First-principles data

Crystal, Symmetry, Case, Method, Remark, Volume [Å³ per atom], measured
Sc4N3 (scandium nitride), "I4/mmm, No. 139", -, r2SCAN+SOC, -, 13.1, -
V2SiMoC4, "P3m1, No. 156", -1.5% biaxial strain in the (0001) plane, DFT (PBEsol), -, 11.1, -
NaInSe2 (sodium indium selenide), "P-3m1, No. 164", -, r2SCAN+rVV10, -, 23.8, NaInSe2 (R-3m): volume 23.79 Å³/atom (diffraction)
VTiSiC3, "P3m1, No. 156", -, HSE06 hybrid DFT, -, 11.4, -
BaIn2O4 (barium indium oxide), "Fd-3m, No. 227", -, r2SCAN+D3(BJ), -, 15.9, BaIn2O4 (P21/c): volume 14.68 Å³/atom (diffraction)
Au4H4SeS3, "Cm, No. 8", -, HSE06+D3(BJ), -, 18.0, -
W3MoGeSi7, "P4mm, No. 99", -, vdW-DF3-opt2, -, 13.8, -
Co4Ga3Ge (cobalt gallium germanide), "P4/mmm, No. 123", -, r2SCAN+rVV10, -, 11.6, -
moissanite-6H (SiC), -, -, TPSS, -, 10.4, "volume 10.36 Å³/atom (6-layer polytype, diffraction)"
MgSiSb2, "I-42d, No. 122", -, DFT-LDA, -, 29.5, -
Ti2HfVGe2 (titanium hafnium vanadium germanide), "P-4m2, No. 115", -, HSE06 hybrid DFT, -, 16.6, -
B2 MnPd, Pm-3m, -, PET-OMat-S (machine-learned potential), not the ground state, 15.2, volume 15.63 Å³/atom (diffraction)
NbW3Si8 (niobium tungsten silicide), "Pmmm, No. 47", -, MACE-MPA-0 (machine-learned potential), -, 13.7, -
Y-Zr-Ni compound YZr2Ni, "P4mm, No. 99", -, HISS+SOC, -, 22.0, -
TaVGe (tantalum vanadium germanide), "I4/mmm, No. 139", -, r2SCAN meta-GGA, -, 15.2, -
Cd2Ge2AsP2Sb, "C2, No. 5", -, PET-OMat-S (machine-learned potential), -, 26.1, -
rock-salt InSe, Fm-3m, +1% uniaxial strain along [001], HSE06 hybrid DFT, -, 25.2, -
Zr-Pd-Cu compound ZrPd2Cu, "I4/mmm, No. 139", -, r2SCAN+SOC, -, 15.5, -
Ru-Cu compound RuCu3, "P-6m2, No. 187", -, DFT (PBEsol), -, 12.1, -
InGaPAs, "P3m1, No. 156", -1.6% biaxial strain in the (10-10) plane, PET-OMAD-S (machine-learned potential), -, 23.6, -
Ba-Sr-Ca-Zn compound BaSr2CaZn, "P4/mmm, No. 123", -, r2SCAN meta-GGA, -, 47.9, -
La-Ni-Sn compound LaNiSn, "P63/mmc, No. 194", -, PET-OMat-S (machine-learned potential), -, 24.1, -
Ti3Ru, Pm-3n, -, r2SCAN meta-GGA, -, 15.7, -
NbMoS3Se, "P3m1, No. 156", +0.75% uniaxial strain along [11-20], SCAN+rVV10, -, 19.4, -